Calculated properties

| formula | space group | case | functional | remark | result | measured |
|---|---|---|---|---|---|---|
| Ge4Sb2S7 | R-3m | -1% uniaxial strain along [1-100] | r²SCAN+rVV10 | - | mean atomic volume 21.2 Å³/atom | - |
| VWAs2 | Pmc21 | - | MACE-MPA-0 (machine-learned potential) | - | frequency of the lowest Γ-point optical mode (negative values denote imaginary frequencies) 85.04 cm^-1 | - |
| C$_5$H$_6$N$_2$O$_5$ | P$\bar{1}$ | - | OFR2 | - | hole eff. mass (directional harmonic avg.) 2.353 mₑ | - |
| Ti$_4$MnAu$_3$ | P4/mmm | cell parameters taken from Ti$_4$MnCu$_3$ | PBEsol+DMFT | - | largest persistent d-electron local moment in the paramagnet 0.440 μB; largest unscreened (instantaneous) d-shell local moment 1.766 μB; quasiparticle mass renormalization 1.304 | - |
| Hf$_5$TiRh$_8$In$_2$ | P2/m | +2.4% biaxial strain in (100), no Poisson relaxation | r²SCAN | - | average distance from each atom to its closest neighbor 2.689 Å; minimum distance from In to its nearest neighbors 2.797 Å; distance from indium to the furthest atom in its first coordination sphere 3.363 Å | - |
| Sr$_3$Fe$_2$O$_4$Cl$_2$ | I4/mmm | - | PET-OMat-S (machine-learned potential) | - | C$_{44}$ 25.88 GPa; Poisson's ratio (Voigt–Reuss–Hill average) 0.263; longitudinal acoustic velocity (polycrystalline average) 4.918 km s⁻¹; transverse elastic wave velocity in the polycrystal 2.789 km s⁻¹; θ$_D$ from the mean sound velocity 357.9 K | - |
| C$_6$H$_3$F$_3$ | C2/c | at a pressure of 2 GPa | r²SCAN+D3(BJ) | - | mean atomic volume 9.5 Å³/atom | C6H3F3 (C2/c) at ambient pressure: volume 11.65 Å³/atom (233 K, diffraction) |
| PdSn$_3$P$_4$ | Pc | - | GGA-PBEsol | - | mean density of states in a window of roughly ±0.4 eV centred on E$_F$ 0.280 states/eV per atom; ΔE relative to the I$\bar{4}$2m configuration 37.96 meV atom⁻¹ | - |
| CO2-III | Cmce | - | DFT-LDA | - | mean atomic volume 12.4 Å³/atom | CO2 (Pa-3): volume 14.82 Å³/atom (150 K, diffraction) |
| Li$_2$NiPbO$_4$ | P2/m | - | r²SCAN | - | mean atomic volume 10.4 Å³/atom | - |
| NbCu$_3$ | Fm$\bar{3}$m | - | WC | - | mean density of states in a window of roughly ±0.2 eV centred on E$_F$ 0.372 states/eV per atom; avg. Fermi velocity v$_F$ 4.110 10⁵ m/s | - |
| Mn$_2$IrRh$_2$PtAl$_2$ | P$\bar{4}$m2 | P$\bar{4}$m2 ordered phase, 67% dissimilar pairs | HSEsol | - | mean density of states in a window of roughly ±0.4 eV centred on E$_F$ 0.143 states/eV per atom; spin polarisation in the vicinity of the Fermi level 22.83 %; maximum site-projected spin moment 4.162 μB | - |
| TiCoPtAl | F$\bar{4}$3m | - | WC | - | formation energy per atom -0.76 eV per atom | - |
| tellurium trioxide | R$\bar{3}$c | ε_[0001] = -2.4%, uniaxial | HSE | - | mean atomic volume 11.5 Å³/atom | unstrained TeO3 (R-3c): volume 11.35 Å³/atom (diffraction) |
| full-Heusler TiFe$_2$Si | - | - | DFT-LDA | - | calculated smallest direct gap 0.346 eV | TiFe2Si (full Heusler L2_1, Fm-3m): band gap 0.4 eV (film, 300 K, optical absorption) |
| BaCaTaNbO6 | F-43m | +3% uniaxial strain along [001] | optB88-vdW | - | mean atomic volume 13.8 Å³/atom | - |
| Fe$_6$GaIn | P4/mmm | - | r²SCAN | - | mean density of states in a window of roughly ±0.2 eV centred on E$_F$ 0.516 states/eV per atom; spin polarisation in the vicinity of the Fermi level -33.60 %; isotropic shear modulus μ (Hill approximation) 49.46 GPa; polycrystalline Young's modulus (Hill) 132.8 GPa; C$_{11}$ 156.5 GPa; C$_{12}$ 132.3 GPa | - |
| Cu$_2$NiSn | P4/mmm | ε_[110] = -3%, uniaxial | r²SCAN | - | a-axis lattice constant 3.652 Å; c 3.985 Å; D$_{calc}$ 9.517 g/cm^3; average distance from each atom to its closest neighbor 2.539 Å; minimum distance from Ni to its nearest neighbors 2.539 Å; distance from nickel to the furthest atom in its first coordination sphere 2.703 Å | - |
| Ta$_2$Ni | I4/mmm | - | HSE | doubtful: it includes the strain energy of another functional's geometry | formation energy per atom -0.06 eV per atom | - |
| LaCoGaSi | Cmcm | on the lattice of LaPtGaSi | GGA-PBEsol | - | average distance from each atom to its closest neighbor 2.599 Å; mean bond length between the Co site and its 5 nearest neighbours 2.413 Å | - |
| CaZrN2 | P4/nmm | - | DFT-LDA | - | mean atomic volume 15.3 Å³/atom | - |
| Ti$_3$Ru$_4$Sb | R$\bar{3}$m | - | r²SCAN | - | mean atomic volume 14.9 Å³/atom | - |
| Mn$_2$Zr$_2$CGe$_2$ | I4/mmm | - | HSE | - | calculated band gap 0.00 eV | - |
| C$_7$H$_7$NO$_3$S | P$\bar{1}$ | at a pressure of 4 GPa | GW (G0W0 from r²SCAN) | - | calculated smallest direct gap 3.934 eV | - |